Calculated properties

According to HSE06, LiMgN (space group P4_2/mmc, no. 131) has a theoretical E_g^dir of 3.54 eV. In experiments on LiMgN (alloy, Fm-3m), the band gap is 3.2 eV (photoacoustic spectroscopy).